C8H10ClN3O (P-1): calculated and measured properties

Volume. Calculations give 9.8 Å³/atom with r2SCAN+rVV10, 9.896 Å³/atom with r2SCAN+D3(BJ), 11.2 Å³/atom with BEEF-vdW and 9.935 Å³/atom with rVV10. In the lab it is 10.06 Å³/atom (150 K, diffraction).